r2SCAN+D4 predicts that AgC6O2N2H5S [P21/c] has an atomic volume of 10 Å^3/atom. When it is measured, the volume is 10.81 Å³/atom (293 K, diffraction).
DFT-r2SCAN predicts that ScAl7V24O72 [P-1] has an atomic volume of 15 Å^3/atom.